O6SbZr2 (Cc, monoclinic)
functional: HSE06 hybrid DFT
theoretical band gap: 3.13 eV

ordered Mg0.5Hg0.25Cd0.25Te (I-4, tetragonal)
functional: HSE06 hybrid DFT
theoretical band gap: 1.99 eV

ZrOsSi (P-62m)
functional: r2SCAN meta-GGA
theoretical band gap: 0.00 eV
observed: ZrOsSi (Pnma): band gap 0 eV (a metal, no gap)

Fe3Mg2O9Sb (P6_3/mcm, hexagonal)
functional: r2SCAN+U
theoretical band gap: 2.07 eV

CuHo2O4 (Cmce, orthorhombic)
functional: HSE06 hybrid DFT
remark: 4f levels left out
theoretical band gap: 2.90 eV

Cu3O12WY4 (P2_12_12, orthorhombic)
functional: r2SCAN+U
theoretical band gap: 1.64 eV

Ag2CdGeS4 (Pmn2_1, orthorhombic)
functional: HSE06 hybrid DFT
theoretical band gap: 1.76 eV
observed: Ag2CdGeS4 (Pna21): band gap 2.32 eV (UV/vis/NIR diffuse reflectance)

GaMoO6Y (P2_12_12_1, orthorhombic)
functional: r2SCAN meta-GGA
theoretical band gap: 2.43 eV

PdCuC (P3)
functional: r2SCAN meta-GGA
theoretical band gap: 0.00 eV

As6Ba3Cu2MgMn6Te2 (Imm2, orthorhombic)
functional: HSE06 hybrid DFT
theoretical band gap: 0.35 eV

ordered Rb3AsTe0.5Se1.5S2 (P2_1/m, monoclinic)
functional: HSE06 hybrid DFT
theoretical band gap: 2.65 eV

Al2O6RuV (R3, rhombohedral)
functional: r2SCAN+U
theoretical band gap: 0.14 eV

GdO (Fm-3m)
functional: r2SCAN meta-GGA
theoretical band gap: 0.00 eV

O4TcTi (Cmmm, orthorhombic)
functional: HSE06 hybrid DFT
theoretical band gap: 1.93 eV

KMoNbO6 (P4_1, tetragonal)
functional: HSE06 with spin-orbit coupling
theoretical band gap: 4.09 eV

LiZnScN2 (P3m1)
functional: r2SCAN meta-GGA
theoretical band gap: 2.24 eV

BaLi2Te2 (Pnma, orthorhombic)
functional: r2SCAN+rVV10
theoretical band gap: 2.05 eV

BrMg2N (R-3m, rhombohedral)
functional: HSE06 hybrid DFT
theoretical band gap: 3.29 eV

Ga2S4Zn (P-1, triclinic)
functional: HSE06 hybrid DFT
theoretical band gap: 2.98 eV

Li2FeGe (F-43m)
functional: r2SCAN meta-GGA
theoretical band gap: 0.00 eV

InGa3O6 (Cm)
functional: HSE06 hybrid DFT
theoretical band gap: 3.35 eV
observed: In0.5Ga1.5O3 (alloy, monoclinic beta-Ga2O3 type (dominant), C2/m): band gap 4.55 eV (film)

Al2S5SrZn (Pna2_1, orthorhombic)
functional: r2SCAN meta-GGA
theoretical band gap: 3.34 eV

F22TiY6 (P-1, triclinic)
functional: HSE06 hybrid DFT
theoretical band gap: 6.08 eV

O6Sr3TiY (R-3c, rhombohedral)
functional: r2SCANh
theoretical band gap: 1.79 eV

PTi2 (Pnma, orthorhombic)
functional: r2SCAN meta-GGA
theoretical band gap: 0.00 eV

AcS2 (P4/mbm)
functional: GW (G0W0@r2SCAN)
theoretical band gap: 1.81 eV

Bi2Cd5O8 (I4/mmm, tetragonal)
functional: r2SCAN meta-GGA
remark: without spin-orbit coupling
theoretical band gap: 0.00 eV

Cr2Se6ZnZr (Imma, orthorhombic)
functional: r2SCAN+rVV10
theoretical band gap: 0.82 eV

Al4Hf (Cmcm, orthorhombic), non-spin-polarized
functional: r2SCAN meta-GGA
theoretical band gap: 0.00 eV

LaO3Sr2 (Pnma, orthorhombic)
functional: r2SCAN meta-GGA
theoretical band gap: 0.00 eV

B3Ba2BrO9Sr3 (C222_1, orthorhombic)
functional: r2SCAN meta-GGA
theoretical band gap: 4.59 eV

C2O5Rh (Pca2_1, orthorhombic)
functional: HSE06+D3
theoretical band gap: 2.64 eV